SG4 run on SnCd₄Se₅ (space group I-4), +2% (001) biaxial strain finished: volume = 30.1 Å³ per atom
AM05 run on Ti₃Fe₃Ir₃InGa₂ (space group Imm2) finished: volume = 13.5 Å³ per atom
rigid-ion Morse (force field) run on MgO (space group F-43m) finished: volume = 12.1 Å³ per atom [experiment: MgO (Fm-3m): volume = 9.34 Å³/atom (diffraction)]
PET-OMat-S (machine-learned potential) run on VMn₂ (space group I4/mmm) finished: volume = 11.6 Å³ per atom
DFT-r2SCAN run on Y₂ZrInO (space group P4/mmm) finished: volume = 20.6 Å³ per atom
DFT-PBEsol run on Hf4SiC2As (space group P-6m2) finished: volume = 15.3 Å³ per atom
DFT-PBEsol run on cubic strontium titanate finished: volume = 11.8 Å³ per atom [experiment: volume = 11.91 Å³/atom (diffraction)]
MACE-MPA-0 (machine-learned potential) run on Na₂InGaS₄ (space group I-4) finished: volume = 25.5 Å³ per atom
r2SCAN+D3(BJ)-ATM run on MgZnAl₄O₈ (space group R3m) finished: volume = 9.3 Å³ per atom
DFT-PBEsol run on PdCuAl₂ (space group Fm-3m) finished: volume = 13.5 Å³ per atom
DFT-r2SCAN run on Al₂SnS (space group I-42d) finished: volume = 24.8 Å³ per atom
DFT-r2SCAN run on AuGeAs₂ (space group C2/m), +2% (100) biaxial strain finished: volume = 20.9 Å³ per atom
DFT-HSE06 run on TiGaB (space group P-6m2) finished: volume = 12.1 Å³ per atom
vdW-DF-cx run on Hf₃TiC₂N₂ (space group P-6m2) finished: volume = 11.4 Å³ per atom
DFT-HSE06 run on HfMoInN (space group P-3m1) finished: volume = 15.8 Å³ per atom
DFT-r2SCAN run on ordered Sc₀.₆₂₅Ga₀.₃₇₅N (space group P4mm) finished: volume = 10.7 Å³ per atom
PET-OMAD-S (machine-learned potential) run on Ga₂CS (space group I-42d), -2.4% (100) biaxial strain finished: volume = 15.2 Å³ per atom
DFT-HSE06 run on Al₂TaC₃ (space group P-3m1), +1% (10-10) biaxial strain finished: volume = 10.4 Å³ per atom
DFT-r2SCAN run on MgY₂ScN (space group P4/mmm) finished: volume = 21.6 Å³ per atom
DFT-HSE06 run on gamma-nickel orthosilicate, +1.6% (110) biaxial strain finished: volume = 9.5 Å³ per atom [experiment: unstrained Ni2SiO4 (Fd-3m): volume = 9.30 Å³/atom (293 K, diffraction)]
PET-OMAD-S (machine-learned potential) run on ordered Hf₀.₇₅Zr₀.₂₅Pb₂ (space group Cm) finished: volume = 24.6 Å³ per atom
DFT-PBEsol run on tungsten triselenide (WSe₃) (space group Imma) finished: volume = 22.4 Å³ per atom
DFT-r2SCAN run on Sc₂SeI₄ (space group I4/mmm) finished: volume = 30.4 Å³ per atom
PBEsol+D3 run on 2H-zinc sulfide, -1% (10-10) biaxial strain finished: volume = 18.9 Å³ per atom [experiment: unstrained ZnS (P63mc): volume = 19.81 Å³/atom (diffraction)]